Calculated properties

SrMn2H6 in Imma by r2SCAN => formation enthalpy -0.30 eV per atom
TiCe₂B₅ in Pmma by PBE => formation enthalpy -0.63 eV per atom
LiCuBF₆ in C2/m by r2SCAN => formation enthalpy -2.68 eV per atom
Ti₃Fe₃Mn₂O₁₂ in P1 by r²SCAN+U => formation enthalpy -2.47 eV per atom
InCl3 in R-3c by r²SCAN+rVV10 => formation enthalpy -1.40 eV per atom [measured: InCl3 (C2/m): formation enthalpy = -537 kJ/mol, or -1.39 eV/atom (298 K)]
NiF₂ in R3̄m by PBE => formation enthalpy -1.64 eV per atom [measured: NiF2 (P42/mnm): formation enthalpy = -157.5 kcal/mol, or -2.277 eV/atom (298 K)]
PbTl₂O₂ in Pnma by r²SCAN+rVV10 => formation enthalpy -0.88 eV per atom
BiIn₅AuAg₂ in I4̄m2 by r2SCAN => formation enthalpy -0.11 eV per atom
CoSiF₈ in P4̄3m by r²SCAN+U => formation enthalpy -2.51 eV per atom
BaGeN2 in Cmce by r²SCAN+rVV10 => formation enthalpy -0.76 eV per atom
Zr₂NS in P3̄m1 by r²SCAN+rVV10 => formation enthalpy -1.77 eV per atom
La2Pt5Si3 in Ibam by r2SCAN => formation enthalpy -1.16 eV per atom
Mn₅Ni₃ZnF₁₈ in P321 by r²SCAN+U => formation enthalpy -2.67 eV per atom
MnY₂AgO₆ in P2₁/c by PBE => formation enthalpy -2.27 eV per atom
PdBaCl₆ in R3̄m by r²SCAN+rVV10 => formation enthalpy -1.50 eV per atom
Ga₂CoMn in I4/mmm by r2SCAN => formation enthalpy -0.13 eV per atom
BiPb₅Ba₂ in I4/mmm by r2SCAN => formation enthalpy -0.48 eV per atom
AlNi₂GeSi₂ in R3m by r2SCAN => formation enthalpy -0.40 eV per atom
Cs2NaGaAs2 in Ibam by PBE => formation enthalpy -0.51 eV per atom
CsCuF3 in I4/mcm by r²SCAN+rVV10 => formation enthalpy -2.40 eV per atom
ScLaSrO₄ in C2/m by r2SCAN => formation enthalpy -3.57 eV per atom
monoclinic TiLi₂O₃ by r2SCAN => formation enthalpy -2.87 eV per atom [measured: formation enthalpy = -1671 kJ/mol (298.15 K, National Bureau of Standards selected value)]
W₂O₅F in P4/mmm by PBE => formation enthalpy -2.26 eV per atom
PbRhLa in P6̄2m by PBE => formation enthalpy -0.66 eV per atom
CdNaP in Pnma by HSE06 => formation enthalpy -0.40 eV per atom
InRbH₂ in I4₁/amd by r2SCAN => formation enthalpy -0.21 eV per atom
antifluorite ReK₂Cl₆ in Fm3̄m by r2SCAN => formation enthalpy -1.58 eV per atom [measured: formation enthalpy = -1312 kJ/mol, or -1.511 eV/atom (cubic, 298 K)]
YbBr₃ in R3̄ by r²SCAN+rVV10 => formation enthalpy -1.87 eV per atom [measured: formation enthalpy = -775 kJ/mol (298 K)]
RbNiSe₂H in P2₁/m by r²SCAN+rVV10 => formation enthalpy -0.56 eV per atom
CoI₂O₆ in P2₁ by r2SCAN => formation enthalpy -0.52 eV per atom [measured: CoI2O6 (phase not stated): formation enthalpy = -520.2 kJ/mol, or -0.5991 eV/atom (298.15 K)]
CrLiS₂ in Fd3̄m by r2SCAN => formation enthalpy -1.28 eV per atom
Tl2MnVCl6 in Fm-3m by PBE => formation enthalpy -1.09 eV per atom